Calculated properties

CrHfN2 [P-6m2]
functional: r²SCAN
remark: doubtful
volume: 10 Å³ per atom

Heusler Ni2MgIn [Fm-3m]
functional: PBEsol
volume: 14 Å³ per atom

SnO [Pmn21]
functional: GW (G₀W₀@PBE)
calculated band gap: 2.1 eV
measured: SnO (P4/nmm): band gap 0.7 eV

ordered Ge0.75Si0.25 [P3m1], under biaxial strain of +1.2% in the (0001) plane
functional: GFN1-xTB (tight binding)
remark: without LO-TO splitting
highest zone-center phonon frequency: 311 cm⁻¹